RbAgTe in P63/mmc by DFT-HSE06 -> theoretical VBM–CBM gap 1.39 eV
tetragonal Ge₂C in P4₂/ncm by DD-r2SCANH with spin-orbit coupling -> theoretical VBM–CBM gap 1.93 eV
Cs2Cr2O7 in Cm by DFT-r2SCAN -> theoretical VBM–CBM gap 2.84 eV
monoclinic ZrSnF₆ in P2/c by DFT-HSE06 -> theoretical VBM–CBM gap 5.03 eV
CdBrCl in R3m by DFT-HSE06 -> theoretical VBM–CBM gap 4.20 eV
rhombohedral Ba₂BiTaO₆ in R3̄ by an optimally tuned hybrid with spin-orbit coupling -> theoretical VBM–CBM gap 3.36 eV; vs experiment: Ba2BiTaO6 (R-3): band gap 3.2 eV (film, 40 nm, optical absorption)
ScSn4 in Cmcm by DFT-r2SCAN -> theoretical VBM–CBM gap 0.00 eV
tetragonal Sr(ClO₄)₂ (strontium perchlorate) in P4/nnc by r2SCAN+rVV10 -> theoretical VBM–CBM gap 6.64 eV
rutile titanium dioxide in P4₂/mnm by DFT-HSE06 -> theoretical VBM–CBM gap 3.36 eV; vs experiment: band gap 3.03 eV (rutile, bulk)
cubic Ca₂ZnTe in Fm3̄m by r2SCAN+rVV10 -> theoretical VBM–CBM gap 0.00 eV
monoclinic Al₂BP₃O₁₂ in C2 by DFT-r2SCAN -> theoretical VBM–CBM gap 6.90 eV
orthorhombic AgAuSe in Cmme by DFT-HSE06 -> theoretical VBM–CBM gap 1.40 eV
rhombohedral TlSbSe₂ in R3m by DFT-HSE06 -> theoretical VBM–CBM gap 0.50 eV; vs experiment: TlSbSe2 (monoclinic, P21): band gap 0.82 eV (single crystal)
hexagonal AgScS₂ in P6₃mc by r2SCAN+rVV10 -> theoretical VBM–CBM gap 1.34 eV
ScRh6SiP3 in P-6 by DFT-r2SCAN -> theoretical VBM–CBM gap 0.00 eV
LiZnVO4 in R3 by DFT-HSE06 -> theoretical VBM–CBM gap 5.03 eV
CdSO4 in Cmcm by r2SCAN+D4 -> theoretical VBM–CBM gap 3.87 eV
tetragonal Mg₄SbS₂Br in I4̄2m by DFT-HSE06 -> theoretical VBM–CBM gap 1.88 eV
tetragonal FrLaO₂ in I4̄2d by DFT-HSE06 -> theoretical VBM–CBM gap 3.35 eV
tetragonal Ga₄GeSiTe₂ in I4̄, start: r²SCAN by GW (G0W0@r2SCAN) -> theoretical VBM–CBM gap 1.41 eV
K2NiF4-type Rb2MgF4 in I4/mmm by DD-r2SCANH with spin-orbit coupling -> theoretical VBM–CBM gap 12.22 eV
cubic NbH₃ (niobium trihydride) in Pm3̄n by DFT-r2SCAN -> theoretical VBM–CBM gap 0.00 eV
RbBa2SbS5 in I4/mcm by DFT-HSE06 -> theoretical VBM–CBM gap 1.53 eV
NaCl-type tin selenide by vdW-DF-cx -> theoretical VBM–CBM gap 0.00 eV; vs experiment: SnSe (Pnma): band gap 0.9 eV (approximate)
rhombohedral CsSnF₃ (cesium tin fluoride) in R3c by DFT-HSE06 -> theoretical VBM–CBM gap 4.62 eV
Cs4Br3F2 in P-1 by rev-vdW-DF2 -> theoretical VBM–CBM gap 0.00 eV
trigonal Cs₂LiTlF₆ in P3̄m1 by DFT-HSE06 -> theoretical VBM–CBM gap 5.73 eV
trigonal Tl₂CdBr₈ in P3̄ by DFT-HSE06 -> theoretical VBM–CBM gap 1.99 eV
tetragonal HfZrGe in I4/mmm by DFT-r2SCAN -> theoretical VBM–CBM gap 0.00 eV
tetragonal CsRbPb₂Br₆ in I4̄2m by DD-r2SCANH with spin-orbit coupling -> theoretical VBM–CBM gap 2.33 eV
tetragonal Cu₂Hg₂AsI₃ in P4̄m2 by DFT-HSE06 -> theoretical VBM–CBM gap 0.91 eV
orthorhombic YNiC₂ in Amm2 by r2SCAN+rVV10 -> theoretical VBM–CBM gap 0.00 eV